First-principles data

Formula & Space group & Case & Method & Remark & Calculated band gap [eV] & measured \\
\hline
BiInMg & F-43m & at 3 GPa & vdW-DF3-opt1 & - & 0.0 & - \\
BiNaSeTe & R3m & - & rSCAN & - & 1.5 & - \\
AlCs2ScTe4 & C2 & +2% biaxial strain in the (001) plane & r2SCAN & - & 2.3 & - \\
AgGa4InS4Se4 & P-42m & - & GW (G₀W₀@r2SCAN) & - & 1.6 & - \\
AsBi2Na3Sr3Zn3 & Imm2 & - & rVV10 & - & 0.2 & - \\
CdMgSTe & R3m & -1% biaxial strain in the (0001) plane & HSE06 & - & 1.5 & - \\
F6NbZr & Fm-3m & - & mTASK & doubtful: a missing or small moment may come from starting with too little spin, or none & 0.0 & - \\
Al4AsP2Sb & Amm2 & +1.5% biaxial strain in the (001) plane, other dimensions held & HSE06 & - & 1.3 & - \\
Cu2SiS3 & Cmc21 & -1% uniaxial strain along [100] & HSE06 & - & 2.5 & unstrained Cu2SiS3 (phase not stated): band gap = 2.56 eV \\
Ba2O6TiZr & Fm-3m & - & LDA & - & 2.3 & Ba2O6TiZr (alloy, Pm-3m): band gap = 3.3 eV (diffuse reflectance) \\
P2Pt3 & P-4m2 & on the lattice of Rh3P2 & PBEsol & - & 0.0 & - \\
InN4ScY2 & I4/mmm & at 9 GPa & LDA & - & 0.7 & - \\
orthorhombic GeNi & - & +1.6% biaxial strain in the (010) plane & PBEsol & - & 0.0 & - \\
S2SeTe3Zn6 & P3m1 & - & MS1 & - & 0.7 & - \\
AsBiSe2Zr2 & Cm & - & HSE06 & - & 0.2 & - \\
Mo & Im-3m & -1.5% uniaxial strain along [001] & AM05 & - & 0.0 & unstrained Mo (Im-3m): band gap = 0 eV (a metal, no gap) \\
CuNiRuTi3 & P4mm & - & PBEsol & - & 0.0 & - \\
Cu3BiSe4 & I-42m & - & r2SCAN+rVV10 & - & 0.0 & - \\
Au2Zr & I4/mmm & on the lattice of NbAu2 & HSE06 & - & 0.0 & - \\
monoclinic Ga2S3 & Cc & +2.4% biaxial strain in the (001) plane & PBEsol & - & 1.8 & unstrained Ga2S3 (Cc): band gap = 2.8 eV \\
In2Mg6N & Fm-3m & - & HSEsol+SOC & - & 0.0 & - \\
CsCl-type RuSi & Pm-3m & -3.6% uniaxial strain along [111], other dimensions held & HSE06 & - & 0.0 & unstrained RuSi (P213): band gap = 0.26 eV (electrical transport) \\
O8SSeTe2 & Cm & - & HISS & - & 5.0 & - \\
AsGaIn3P3 & Pm & at 6 GPa & HSE06 & - & 1.6 & - \\
Au3Cr & Pm-3m & - & r2SCAN-L & - & 0.0 & - \\
ordered Sn2.5Si1.5C & R3m & - & LDA & - & 0.0 & - \\
N4Ti2WZr & Pmm2 & - & HSE12+SOC & - & 0.0 & - \\
Ca2NaOSb & P4/mmm & - & LDA & - & 0.6 & - \\
BiSb3Se6 & Pm & - & PBE0-1/3 & - & 1.2 & - \\
Cd2MgSe3 & P-3m1 & - & r2SCAN & - & 0.7 & - \\
α-MgO4S & - & - & MN15 & - & 9.5 & - \\
BaH6Mg2 & P4/mmm & - & r2SCAN & - & 3.1 & - \\